Simulation summary

1. Cd3Zn3S2Se4 [Pm], +0.8% biaxial strain in the (001) plane: Stillinger-Weber (force field) volume per atom 24.3 Å^3/atom
2. Y2AsBi [P4/mmm]: MACE-MPA-0 (machine-learned potential) volume per atom 28.5 Å^3/atom
3. Cs2KZrOF5 [#107]: HSE06 calculated lowest direct band-gap energy E_dir 6.630 eV, shear modulus (VRH average) 16.62 GPa, E_Hill 42.53 GPa, second-order elastic constant C11 51.62 GPa, second-order elastic constant C12 27.86 GPa, second-order elastic constant C13 17.85 GPa
4. ordered Ba0.5Ca0.5RuO3 [#156]: TPSS DOS within ~0.2 eV of E_F 0.680 states/eV per atom
5. ReFe5Ni [#160]: r2SCAN magnetic moment per atom 2.08 μB per atom
6. V2WCr2 [#166]: PET-OMat-S (machine-learned potential) second-order elastic constant C44 87.17 GPa, isotropic Poisson ratio (VRH) 0.355, longitudinal sound velocity v_l (polycrystalline) 5.688 km/s, aggregate shear-wave velocity V_S 2.697 km/s, elastic Debye temperature θ_D 382.1 K
7. ZrNiSi [#189]: HISS+SOC DOS within ~0.2 eV of E_F 0.276 states/eV per atom
8. ordered Sr3Al0.5Ga0.5O [#123], P4/mmm-type order, 67% pairs of dissimilar atoms: r2SCAN DOS within ~0.4 eV of E_F 0.664 states/eV per atom, energy relative to the ordered Fm-3m structure -0.204 meV per atom
9. BaSeF6 [C2]: PBEsol directionally averaged hole effective mass (harmonic mean) 2.176 m_e, median of the energy distribution of optical transitions 8.664 eV
10. HfO3 [Cmcm], -0.5% biaxial strain in the (010) plane: rev-vdW-DF2 volume per atom 11.7 Å^3/atom
11. CaCoC [#129]: PET-OMat-S (machine-learned potential) (remark: without LO-TO splitting) highest Γ-point phonon frequency 574 cm-1
12. CuCoSnSe4 [Imma]: AM05 (remark: doubtful: it includes the strain energy of another functional's geometry) ΔE_f -0.29 eV per atom
13. ordered BaSe0.8Te0.2 [#87]: r2SCAN ΔE_f -2.32 eV per atom
14. Co3Ni7 [Amm2]: PET-OMat-S (machine-learned potential) volume per atom 10.8 Å^3/atom
15. MgTaAg6 [#123]: PBEsol ΔE_f 0.19 eV per atom
16. TiTaCr2C4 [R-3m], on the lattice of ZrTaCr2C4: r2SCAN magnetic moment per atom 0.56 μB per atom
17. Pt7Ni2 [#162], magnetic moments reversed on every other (11-20) plane: r2SCAN (remark: doubtful: it includes the strain energy of another functional's geometry) relative energy E_rel (FM-initialized state taken as zero) 9.35 meV per Ni atom
18. rocksalt indium monoarsenide [#225], under an applied pressure of 4 GPa: HSE06 volume per atom 21.7 Å^3/atom [expt.: InAs (F-43m) at ambient pressure: volume = 27.79 Å³/atom (diffraction)]
19. ordered Mg0.6Hg0.4S0.6Te0.4 [#119]: PET-MAD-S 1.6 (machine-learned potential) (remark: without LO-TO splitting) highest Γ-point phonon frequency 334 cm-1
20. Hg3Mg5S7Se [P3m1]: PET-MAD-S 1.6 (machine-learned potential) ΔE_f -1.10 eV per atom
21. Mg2GaSbN4 [Pmc21]: r2SCAN energy relative to the ordered Pmn21 structure 58.51 meV per atom
22. Ca3Re2O7 [#139]: PET-MAD-S 1.6 (machine-learned potential) volume per atom 12.5 Å^3/atom
23. AgAlGeO4 [I-4]: r2SCAN volume per atom 14.3 Å^3/atom
24. Ca2RuBiO6 [#12]: r2SCAN ⟨d_NN⟩ (Ru site, 6-fold coordination) 1.966 Å